When Sn2CdAu (P-6m2) (+2.4% uniaxial strain along [11-20]) is calculated with DFT (PBE), the density of states within about 0.2 eV of the Fermi level is 0.461 states/eV per atom, the energy relative to the unstrained cell is 1.559 meV/atom and the uniaxial stress, positive in tension is 0.643 GPa.
We ran DFT (PBEsol) on rock-salt rubidium chloride (Fm-3m) (remark: without LO-TO splitting) and found that its top optical phonon is 114 cm⁻¹. As measured, RbCl (Fm-3m) has a highest zone-centre phonon of 118 cm⁻¹ (film, far-infrared transmission).
We ran rev-vdW-DF2 on MgFe3Se4 (P-4m2) (spins alternating (110) planes) and found that its volume is 21.0 Å³ per atom.
When CdHgS2 (R3m) (-2.4% biaxial strain in the (0001) plane) is calculated with Stillinger-Weber (force field), the energy relative to the unstrained cell is 11.70 meV/atom and the mean in-plane stress, positive in tension is -3.225 GPa.
When HfTi3O8 (Immm) (+1.2% biaxial strain in the (001) plane) is calculated with GFN1-xTB (tight binding) (remark: doubtful), the mean electron mass is 1.39 electron masses.
We ran r2SCAN meta-GGA on SnZrSe4 (Imma) and found that its volume is 27.2 Å³ per atom.
We ran DFT (PBEsol) on InHfBaSi2 (Cmmm) (on the lattice of BaHfInGe2) and found that its density of states within about 0.2 eV of the Fermi level is 0.417 states/eV per atom.
When Al2ScLuO6 (P2_1/c) is calculated with DFT (PBE), the energy of formation is -3.05 eV per atom.